* rhombohedral C in R-3: DFT-r2SCAN calculated energy gap 3.7 eV [experiment: C (diamond): band gap 5.5 eV (indirect, CVD diamond, EELS)]
* YSc2Ga2N5 in Imm2, -1.6% uniaxial strain along [001]: DFT-r2SCAN direction-averaged hole mass mh (harmonic mean) 0.440 m_0, E(ε) − E(0) 3.079 meV per atom, uniaxial normal stress (compression negative) -5.578 GPa
* ilmenite-type LiAsO3 in R-3, +0.8% biaxial strain in the (0001) plane: GW (G0W0 from PBE) calculated energy gap 5.8 eV
* rhombohedral Pb3Mg2S3Se2 in R3m: PET-OMat-S (machine-learned potential) C44 38.22 GPa
* GeBi2Te4, nanosheet: DFT-PBE calculated smallest valence-to-conduction band gap at the same k-point 1.179 eV
* trigonal In2GaSe3 in P-3m1: DFT (LDA) DOS near EF (about ±0.2 eV) 0.390 states/eV per atom
* orthorhombic Ta2W3 in Fmmm, (010) in-plane biaxial strain of -1.2%: PW91 DOS near EF (about ±0.2 eV) 0.510 states/eV per atom
* rhombohedral ordered Sn0.6Si0.4 in R3m: SCAN calculated energy gap 0.0 eV
* orthorhombic TaNbW2O8 in Cmm2: DFT-r2SCAN volume 12 Å^3/atom
* hexagonal NbMoRh6 in P-6m2: vdW-DF2 DOS near EF (about ±0.2 eV) 0.766 states/eV per atom
* Th2Sn in I4/mcm, on the lattice of Th2Ge: WC DOS near EF (about ±0.2 eV) 0.885 states/eV per atom
* orthorhombic MgCu2O3 in Pmmn, (001) in-plane biaxial strain of -3%: DFT-PBEsol volume 10 Å^3/atom [experiment: unstrained MgCu2O3 (Pmmn): volume 9.94 Å³/atom (diffraction)]
* hexagonal Pd8In3Sb in P-6m2: MACE-MPA-0 (machine-learned potential) Hill shear modulus 21.84 GPa, Hill-averaged Young's modulus 61.80 GPa, C11 174.3 GPa, C12 137.6 GPa, C13 69.13 GPa, C33 192.0 GPa
* cubic LaO in Fm-3m: DFT-PBEsol DOS near EF (about ±0.2 eV) 0.488 states/eV per atom, avg. Fermi velocity vF 7.187 10⁵ m/s, Hill shear modulus 68.17 GPa, Hill-averaged Young's modulus 176.1 GPa, C11 280.5 GPa, C12 71.48 GPa
* K2Ag2SeTe in P4mm, -1% biaxial strain in the (001) plane: WC calculated energy gap 0.5 eV
* monoclinic HfZrSi3 in Cc, (001) in-plane biaxial strain of -3.6%: DFT-r2SCAN cell parameter a 5.301 Å, unit cell dimension b 12.81 Å, lattice constant c 5.292 Å, ρ_calc 7.317 g/cm³, average nearest-neighbour interatomic distance 2.538 Å, shortest bond length from Si to its first coordination sphere 2.379 Å